Formula, Symmetry, Case, Method, Remark, Result, lab value
LiLaSn2O6, Fm-3m, -, MACE-MPA-0+D3(BJ) (machine-learned potential), -, B0 161 GPa, -
MgCd2ZnS4, P3m1, -, PBE, -, orientationally averaged effective hole mass (harmonic average) 0.472 m0, -
orthorhombic ordered Pd₃Li₃ZnSn₀.₅Ge₀.₅, Fmm2, -, PET-OMat-S (machine-learned potential), without LO-TO splitting, ω_max(Γ) 429 cm-1, -
orthorhombic tantala, Pbam, -, LDA, -, lattice constant a 5.638 Å; b 11.71 Å; c-axis lattice parameter 3.533 Å; density 6.292 g/cm3; mean nearest-neighbour (NN) spacing 1.857 Å; smallest separation between any tantalum atom and another atom 1.816 Å, Ta2O5 (rhombic): density 8.2 g/cm³
orthorhombic cesium copper oxide CsCuO₂, Cmcm, (001) plane strained biaxially by +1.5%, PBEsol, -, volume per atom 22.1 Å3/atom, unstrained CsCuO2 (Cmcm): volume 21.59 Å³/atom (diffraction)
Mn₂PVS₆, -, 2D sheet, PBE, doubtful, vacuum work function 5.18 eV, -
Ba2LaCu3O7, Pmmm, +1.6% biaxial strain in the (001) plane, PBEsol, doubtful, mean density of states in a window of roughly ±0.4 eV centred on EF 0.385 states/eV per atom, -
chalcopyrite copper gallium disulfide, -, (100) plane strained biaxially by -1.2%, CHGNet 0.3.0 (machine-learned potential), -, energy difference ΔE with respect to the unstrained lattice 0.493 meV/atom; average in-plane stress (σxx + σyy)/2 (tensile > 0) -0.304 GPa, -
orthorhombic scandium strontium tantalum oxide ScSr₂TaO₆, Pmm2, [100] axis strained uniaxially by +1.5%, PBE+rVV10L, -, computed bandgap 1.40 eV, -
orthorhombic Mg₂H₂GeO₅, Imm2, -, PBEsol, -, longest Ge–neighbour distance in the first coordination sphere 1.787 Å, -
hexagonal zirconium niobium nitride ZrNbN₂, P-6m2, -, PBE, without LO-TO splitting, ω_max(Γ) 626 cm-1, -
tetragonal chromium niobium nitride CrNbN₂, P4/mmm, -, PBE, -, net spin moment 0.57 Bohr magnetons per atom, -
LaBiAl2O6, R32, -, PBE, -, wavenumber of the lowest-lying optical phonon at the Brillouin zone centre (negative if imaginary) -86.01 cm-1; one-third of the trace of the high-frequency dielectric tensor 5.831; mean long-wavelength refractive index 2.415; refractive index difference ne − no 0.028, -
rhombohedral Sc₂LaBO₆, R32, -, PBE, -, heat of formation -2.99 eV atom⁻¹, -
rhombohedral AlBiO₃, R3c, "(0001) in-plane biaxial strain of +2%, no out-of-plane cell relaxation", PBEsol, -, mean nearest-neighbour (NN) spacing 1.992 Å; shortest O–neighbor distance in the first coordination shell 1.906 Å; longest O–neighbour distance in the first coordination sphere 1.994 Å, -
tetragonal SLAO, I4mm, -, PW91, doubtful: it includes the strain energy of another functional's geometry, heat of formation -3.18 eV atom⁻¹, -
monoclinic tantalum niobium vanadium oxide TaNb₂VO₁₀, Pm, [010] axis strained uniaxially by -1%, PBEsol+U, doubtful: the differences between the cells may be largely numerical noise or rounding, orientationally averaged effective hole mass (harmonic average) 2.683 m0, -
tetragonal Ba-Mn-Au compound BaMnAu₂, P4/mmm, -, SevenNet-l3i5 (machine-learned potential), -, volume per atom 24.0 Å3/atom, -
trigonal antimony sulfide, P-3m1, -, LDA, -, B0 43 GPa, Sb2S3 (Pnma): bulk modulus 26.9 GPa
AlAs, R-3m, -, PBE, -, computed bandgap 0.00 eV, AlAs (F-43m): band gap 2.15 eV (300 K)
orthorhombic ordered In₀.₇₅Al₀.₂₅P₀.₇₅Sb₀.₂₅, Pmm2, -, BLYP, -, volume per atom 29.2 Å3/atom, -
tetragonal ordered AuAl₁.₂₅Ga₀.₇₅, P-42m, "P-42m-ordered, unlike-pair fraction 58%", SCAN, doubtful: it includes the strain energy of another functional's geometry, heat of formation -0.58 eV atom⁻¹, -
trigonal barium zirconium tin oxide Ba₃ZrSn₂O₉, P-3m1, -, PBE, without LO-TO splitting, ω_max(Γ) 737 cm-1, -
rhombohedral magnesium cobalt oxide MgCoO₂, R-3m, -, rigid-ion Morse (force field), -, volume per atom 9.5 Å3/atom, -
β-silicon nitride, -, initial structure: P63, vdW-DF-cx, -, E − E(I-43d) -59.79 meV/atom, -
Ge2Si3, R-3m, -, PBEsol, -, wavenumber of the lowest-lying optical phonon at the Brillouin zone centre (negative if imaginary) 58.05 cm-1, -
tetragonal Hf-Ag compound Hf₂Ag, I4/mmm, (001) plane strained biaxially by +1.5%, AM05, -, volume per atom 20.1 Å3/atom, -
Li2PtGa, F-43m, -, SevenNet-0 (machine-learned potential), -, volume per atom 14.1 Å3/atom, volume 13.97 Å³/atom (diffraction)
ε-TiH2, I4/mmm, +0.8% biaxial strain in the (001) plane, PET-OMAD-S (machine-learned potential), without LO-TO splitting, ω_max(Γ) 1345 cm-1, -
rhombohedral CSi₇, R3m, -, LDA, -, mean density of states in a window of roughly ±0.2 eV centred on EF 0.071 states/eV per atom, -
cubic silver indium iridium oxide AgInIr₄O₈, F-43m, -, SevenNet-0 (machine-learned potential), -, G_Hill 9.82 GPa; VRH Young's modulus 28.63 GPa; elastic constant C11 113.0 GPa; elastic constant C12 109.5 GPa; elastic constant C44 24.96 GPa, -
WMo3N4, P-6m2, -, PBE, -, lattice constant a 2.864 Å; c-axis lattice parameter 11.46 Å; density 10.77 g/cm3; mean nearest-neighbour (NN) spacing 2.161 Å, -